Calculated properties

Within LDA on rescaled PBEsol geometries, the (6 -1 1) face of cubic NiAl (nickel monoaluminide) (space group Pm-3m, no. 221) (unreconstructed, vicinal to Al-ended (100), third lowest-energy edge termination in PBEsol at midway chemical potentials, whose least coordinated atom is Al with 4 neighbours, with 1 more Al atom per period than the crystal and its terraces would have) (remark: not checked against measurements) is found to have a WF of 4.30 eV. Within r²SCAN, cleavage through a sheet of Al on Rh sites in the (111) plane of Rh (space group Fm-3m) (4.0 Al per nm² or 1 per 4 primitive cells of the plane, neutral cell, cut between atomic planes 2.19 Å apart, with Al on the relaxed surface after cleaving) is found to have a WF (of the face with Al) of 5.01 eV. Experiment gives Ru (hcp, P63/mmc) a work function of 4.71 eV (298 K). The (10-11) face of hexagonal Ru (ruthenium) (space group P6<sub>3</sub>/mmc, no. 194) (unreconstructed, terrace ending in a close pair of planes) was studied in RPBE on rescaled PBEsol geometries (remark: not checked against measurements), where its WF equals 4.74 eV. The (100) face of tetragonal NbAl<sub>3</sub> (niobium trialuminide) (space group I4/mmm, no. 139) (axes: 3.8 × 3.8 × 8.6 Å) was studied in rev-vdW-DF2 (remark: not checked against measurements), where its WF equals 4.53 eV. The (213) face of tetragonal Al<sub>3</sub>Ti (titanium trialuminide) (space group I4/mmm, no. 139) (outer planes as cut: Al/Ti/Al/Al at depths of 0.0/0.4/0.7/1.1 Å, axes: 3.8 × 3.8 × 8.6 Å) was studied in optB88-vdW//rev-vdW-DF2 (remark: not checked against measurements), where its WF equals 4.30 eV. Cu(111) with 25% of its top-layer atoms replaced by Ru was studied in r²SCAN+rVV10 (remark: the slab's magnetism may be an artefact; the added element's arrangement is assumed), where its WF equals 4.98 eV. In experiments on TaSi2 (P6222), the work function is 4.71 eV (298 K). The (10-12) face of hexagonal TaSi<sub>2</sub> (tantalum disilicide) (space group P6<sub>4</sub>22, no. 181) (outer planes as cut: Si/Si2/Si/TaSi at depths of 0.0/0.5/0.9/1.3 Å) was studied in RPBE//rev-vdW-DF2 (remark: not checked against measurements), where its WF equals 4.84 eV. Ta(110) under 3% of biaxial tension was studied in r²SCAN+rVV10, where its WF equals 4.86 eV. The (201) surface of PdAl (space group P213) (outer planes as cut: Pd/Pd/Pd/Al at depths of 0.0/0.4/0.6/0.8 Å) was studied in RPBE//rev-vdW-DF2 (remark: not checked against measurements), where its WF equals 4.10 eV. Within GGA-PBEsol, the (553) face of CoSi<sub>2</sub> (cobalt disilicide) (fluorite structure, unreconstructed, terrace ending in a whole Si-Co-Si layer, vicinal to (111), lowest-energy edge termination in PBEsol at midway chemical potentials, whose least coordinated atom is Co with 6 neighbours, stoichiometric) (remark: not checked against measurements) is found to have a WF of 5.04 eV. The (332) face of Al<sub>3</sub>Sc (scandium trialuminide) (L12 structure, unreconstructed, vicinal to (111), lowest-energy edge termination in PBEsol at midway chemical potentials, whose least coordinated atom is Al with 7 neighbours, with 0.33 fewer Sc atoms per period than the crystal and its terraces would have) was studied in r²SCAN+rVV10 on rescaled PBEsol geometries (remark: not checked against measurements), where its WF equals 4.29 eV. The (021) surface of NiSi2 (fluorite structure, unreconstructed, terrace ending in a whole Si-Ni-Si layer, vicinal to (111), lowest-energy edge termination in PBEsol at midway chemical potentials, whose least coordinated atom is Si with 6 neighbours, with 1 more Si atom per period than the crystal and its terraces would have) was studied in GGA-PBEsol (remark: not checked against measurements), where its WF equals 4.85 eV. Ir(111) with one fcc-bound O atom per four top-layer Ir atoms (2×2 periodicity) was studied in r²SCAN on r²SCAN+rVV10 geometries, where its WF equals 5.71 eV. The (111) surface of TiSi (space group Pnma) (outer planes as cut: Si/Ti/Si/Si at depths of 0.0/0.1/0.8/1.1 Å, axes: 6.5 × 3.6 × 5.0 Å) was studied in r²SCAN+rVV10//rev-vdW-DF2 (remark: not checked against measurements), where its WF equals 4.37 eV. W(110) surface was studied in r²SCAN+rVV10, where its WF equals 4.98 eV. Within r²SCAN, brittle cleavage along a (111) sheet of Si solutes occupying Al lattice sites in cubic Al (aluminum) (space group Fm-3m, no. 225) (3.63 Si per nm² or 1 per 4 primitive cells of the plane, neutral cell, cut between atomic planes 2.30 Å apart, with Si on the relaxed surface after cleaving) is found to have a WF (of the face with Si) of 4.11 eV. The (011) face of orthorhombic Rh<sub>2</sub>Si (space group Pnma, no. 62) (outer planes as cut: Rh2/Si2/Si2/Rh2 at depths of 0.0/0.1/1.1/1.3 Å, axes: 5.5 × 3.9 × 7.4 Å) was studied in r²SCAN+rVV10//rev-vdW-DF2 (remark: not checked against measurements), where its WF equals 4.46 eV. The (110) face of monoclinic CuAl (space group C2/m, no. 12) (outer planes as cut: Al/Cu/Al/Cu at depths of 0.0/0.5/0.8/1.0 Å, axes: 12.1 × 4.1 × 6.9 Å) was studied in RPBE//rev-vdW-DF2 (remark: not checked against measurements), where its WF equals 4.35 eV. Experimentally, PtSi (Pnma) has a work function of 5.4 eV (approximate mid-value of reported values). Within RPBE//rev-vdW-DF2, the (101) surface of PtSi (space group Pnma) (outer planes as cut: Si/Pt2/Pt/Pt at depths of 0.0/0.2/1.7/1.8 Å, axes: 5.7 × 3.6 × 6.0 Å) (remark: not checked against measurements) is found to have a WF of 4.61 eV. When the (110) surface of Mo (Im-3m) is measured, the work function is 4.95 eV ((110) face). The (110) face of cubic Mo (molybdenum) (space group Im-3m, no. 229) (unreconstructed) was studied in RPBE on rescaled PBEsol geometries (remark: not checked against measurements), where its WF equals 4.38 eV. The (2 1 -3) face of MoSi<sub>2</sub> (molybdenum disilicide) (C11b structure, unreconstructed, vicinal to (110)) was studied in LDA on rescaled PBEsol geometries (remark: not checked against measurements), where its WF equals 4.42 eV. The (111) face of cubic IrAl (space group Pm-3m, no. 221) (outer planes as cut: Al/Ir/Al/Ir at depths of 0.0/0.9/1.7/2.6 Å) was studied in optB88-vdW//rev-vdW-DF2 (remark: not checked against measurements), where its WF equals 4.77 eV. In the lab, Ni2Si (Pnma) shows a work function of 4.94 eV. Within RPBE//rev-vdW-DF2, the (101) face of orthorhombic Ni<sub>2</sub>Si (dinickel silicide) (space group Pnma, no. 62) (outer planes as cut: Ni/Ni/Ni/Si at depths of 0.0/0.1/0.4/0.7 Å, axes: 5.0 × 3.7 × 7.0 Å) (remark: not checked against measurements) is found to have a WF of 4.30 eV. The (110) face of cubic RuSi (ruthenium monosilicide) (space group Pm-3m, no. 221) was studied in rev-vdW-DF2 (remark: not checked against measurements), where its WF equals 5.16 eV. Measurements on the (100) surface of Pt (Fm-3m) find a work function of 5.9 eV ((100) face). The (100) surface of Pt (space group Fm-3m) (15.8 Å slab, relaxed in the 1×1 cell, cut between atomic planes 1.97 Å apart) was studied in r²SCAN (remark: a lower, probably false magnetic state was set aside), where its WF equals 5.75 eV. Within RPBE//rev-vdW-DF2, the (130) face of orthorhombic ScSi (scandium monosilicide) (space group Cmcm, no. 63) (outer planes as cut: Si/Sc/Sc/Si at depths of 0.0/0.4/0.8/1.2 Å, axes: 4.0 × 9.9 × 3.7 Å) (remark: not checked against measurements) is found to have a WF of 3.85 eV. Experimentally, NiSi (Pnma) has a work function of 4.82 eV. Within r²SCAN+rVV10//rev-vdW-DF2, the (100) face of orthorhombic NiSi (nickel monosilicide) (space group Pnma, no. 62) (outer planes as cut: Si/Si/Ni/Ni at depths of 0.0/0.7/1.6/1.7 Å, axes: 5.2 × 3.4 × 5.6 Å) (remark: not checked against measurements) is found to have a WF of 5.17 eV. Experiment gives TiSi2 (Fddd) a work function of 3.95 eV. Within rev-vdW-DF2, the (111) face of orthorhombic TiSi<sub>2</sub> (titanium disilicide) (space group Fddd, no. 70) (outer planes as cut: Si/Ti/Ti/Si at depths of 0.0/0.3/1.3/1.6 Å, axes: 4.8 × 8.3 × 8.5 Å) (remark: not checked against measurements) is found to have a WF of 4.30 eV. Within RPBE on rescaled PBEsol geometries, the (320) face of cubic RuAl (ruthenium aluminide) (space group Pm-3m, no. 221) (unreconstructed, vicinal to (110), second lowest-energy edge termination in PBEsol at midway chemical potentials, whose least coordinated atom is Ru with 8 neighbours, with 0.5 fewer Al atoms per period than the crystal and its terraces would have) (remark: not checked against measurements) is found to have a WF of 4.38 eV. bare TiC(100) was studied in RPBE, where its WF equals 4.27 eV. Within r²SCAN+rVV10, Co(0001) with 25% of its top-layer atoms replaced by Al (remark: the added element's arrangement is assumed) is found to have a WF of 4.69 eV. The (111) face of tetragonal CuAl<sub>2</sub> (copper dialuminide) (space group I4/mcm, no. 140) (outer planes as cut: Al2/Al/Cu2/Al at depths of 0.0/0.6/0.8/1.0 Å, axes: 6.0 × 6.0 × 4.9 Å) was studied in optB88-vdW//rev-vdW-DF2 (remark: not checked against measurements), where its WF equals 4.41 eV.